Calculated properties

We ran r²SCAN-L on In2Al3P4As (space group #160) (using the In2Ga3P4As cell parameters) and found that its calculated band gap is 0.96 eV.
When In4Ga2P3As3 (space group #156) (at a pressure of 1 GPa) is calculated with PBEsol+D3 (remark: doubtful: the gap is so narrow that the bands may be crossed or inverted), the calculated band gap is 0.05 eV.
When HfPb2 (space group #11) is calculated with hybrid DFT (HSE06), the calculated band gap is 0.00 eV.
We ran DFT (r2SCAN) on SnGe4 (space group #160) (uniaxial strain ε = +1.6% along [0001]) and found that its calculated band gap is 0.00 eV.
When antifluorite dimagnesium germanide is calculated with hybrid DFT (HSE06), the calculated band gap is 0.53 eV. Measurements on it find a band gap of 0.57 eV (optical indirect gap).
We ran SCAN+rVV10 on rhombohedral antimony tritelluride (uniaxial strain ε = -1.6% along [1-100]) and found that its calculated band gap is 0.00 eV. When unstrained Sb2Te3 (rhombohedral, R-3m) is measured, the band gap is 0.3 eV.
When Cr8Al3C (space group #89) is calculated with PBEsol+DMFT, the calculated band gap is 0.00 eV.
When potassium metagallate (space group #33) (using the KAlO2 cell parameters) is calculated with TM (remark: doubtful: the cell isn't fully relaxed), the calculated band gap is 3.40 eV.